Computed values

| Formula | Symmetry | Case | measured | Method | Remark | Formation energy [eV/atom] |
|---|---|---|---|---|---|---|
| 2H-copper scandium oxide | - | - | - | DFT (PBEsol) | - | -2.41 |
| orthorhombic FePtPdNi | Pmmm | - | - | DFT (PBE) | doubtful: it includes the strain energy of another functional's geometry | -0.14 |
| monoclinic ordered VMo4Ge1.5Si1.5 | C2 | - | - | DFT (PBE) | - | -0.33 |
| triclinic Sn3Se4S2 | P-1 | - | - | SevenNet-0+D3(BJ) (machine-learned potential) | - | -0.46 |
| rhombohedral Co3Ge2SeS | R3m | - | - | DFT (PBE) | doubtful: it includes the strain energy of another functional's geometry | -0.16 |
| monoclinic ordered Ga1.5Al0.5NP | Cm | - | - | DFT (PBE) | doubtful: it includes the strain energy of another functional's geometry | -0.33 |
| trigonal ordered GaSe0.5S0.5 | P-3m1 | freestanding sheet, 1-layer slab | - | PET-MAD-S 1.6 (machine-learned potential) | doubtful: it includes the strain energy of another functional's geometry | -0.72 |
| monoclinic Sn2Si3Ge | Cm | - | - | r2SCAN meta-GGA | - | 0.09 |
| orthorhombic nickel trialuminide | Pnma | - | formation enthalpy = -36 kcal/mol (orthorhombic, 298 K) | MACE-MPA-0 (machine-learned potential) | - | -0.41 |
| InSbTe3 | - | sheet | - | MACE-MPA-0 (machine-learned potential) | - | -0.22 |
| tetragonal ZrTi2N3 | I4/mmm | - | - | RPBE | doubtful: it includes the strain energy of another functional's geometry | -1.50 |
| TaVC2 | P4/mmm | - | - | DFT (PBEsol) | - | -0.54 |
| monoclinic ordered Sc0.8Al0.2N | C2/m | - | - | DFT-LDA | doubtful: it includes the strain energy of another functional's geometry | -2.18 |
| monoclinic ordered CdS0.25Se0.25Te0.5 | Cm | - | - | DFT (PBEsol) | - | -0.45 |
| Na4Zn3HgAs4 | I-42m | - | - | r²SCAN+SOC | doubtful: it includes the strain energy of another functional's geometry | -0.47 |
| rhombohedral ordered Cd0.5Zn0.5Se | R3m | - | - | PBE+D3(BJ) | doubtful: it includes the strain energy of another functional's geometry | -0.57 |
| Al2TeSe | R3m | sheet, 1 layer | - | PBEsol+D3(BJ) | doubtful: it includes the strain energy of another functional's geometry | -0.29 |
| tetragonal TiIrO4 | I-4m2 | - | - | SevenNet-l3i5 (machine-learned potential) | - | -1.72 |
| NiAs-type nickel monotelluride | P63/mmc | - | formation enthalpy = -37.6 kJ/mol (NiAs type, 298 K) | DFT (PBEsol) | doubtful | -0.24 |
| monoclinic RuNiGeSi | P21 | - | - | SevenNet-l3i5 (machine-learned potential) | - | -0.45 |
| monoclinic ordered Sn0.125Ge0.25Si0.625 | Cm | - | - | r2SCAN meta-GGA | - | 0.07 |
| monoclinic ordered Hf0.5Zr0.5S1.5Te0.5 | Cm | - | - | r2SCAN meta-GGA | doubtful: it includes the strain energy of another functional's geometry | -1.61 |
| monoclinic TaNbWSe6 | Cm | - | - | r²SCAN+D3(BJ)-ATM | doubtful: it includes the strain energy of another functional's geometry | -0.85 |
| CuPt-ordered InGaSb2 | R3m | - | - | PET-MAD-S 1.6 (machine-learned potential) | - | -0.21 |
| pyrite-type tin(IV) oxide | Pa-3 | - | SnO2 (tetragonal, P42/mnm): formation enthalpy = -580.7 kJ/mol (298 K) | MACE-MPA-0 (machine-learned potential) | - | -1.72 |
| 1T-cobalt ditelluride | - | - | CoTe2 (Pnnm): formation enthalpy = -19.5 kcal/mol (measured at 603-723 K, corrected to 298 K with estimated heat capacity change, emf cell) | vdW-DF-C09 | - | -0.10 |
| monoclinic BaHgPb | C2/m | - | - | PET-OMAD-S (machine-learned potential) | - | -0.56 |
| hexagonal tantalum(IV) telluride | P63mc | freestanding sheet, 1-layer slab | - | PET-OMAD-S (machine-learned potential) | doubtful: it includes the strain energy of another functional's geometry | -0.33 |
| monoclinic ordered Zr0.5Ti0.5O2 | P2/c | - | ZrTiO4 (alloy, Pbcn): formation enthalpy = -2024 kJ/mol (298 K, oxide-melt solution calorimetry) | rSCAN | doubtful: it includes the strain energy of another functional's geometry | -3.51 |
| β-brass (CuZn) | - | - | formation enthalpy = -23.45 kJ/mol (β′, 298 K) | DFT (PBE) | doubtful: it includes the strain energy of another functional's geometry | -0.09 |
| CoCuGa3 | P3m1 | - | - | SevenNet-0 (machine-learned potential) | - | -0.22 |
| monoclinic IrPt2PdSi4 | Pm | - | - | PET-OMat-S (machine-learned potential) | - | -0.67 |